Calculated properties

rhombohedral IrNiSi2V2 (#160) by SCAN -> mean density of states in a window of roughly ±0.2 eV centred on EF 0.582 states/eV per atom, spin polarization near the Fermi level 99.10 %, largest on-site spin moment 1.060 μ_B
rhombohedral Sb (#166), -1% uniaxial strain along [11-20] by PBE -> mean atomic volume 32.3 Å³ per atom; vs expt.: unstrained Sb (R-3m): volume = 29.99 Å³/atom (78 K, diffraction)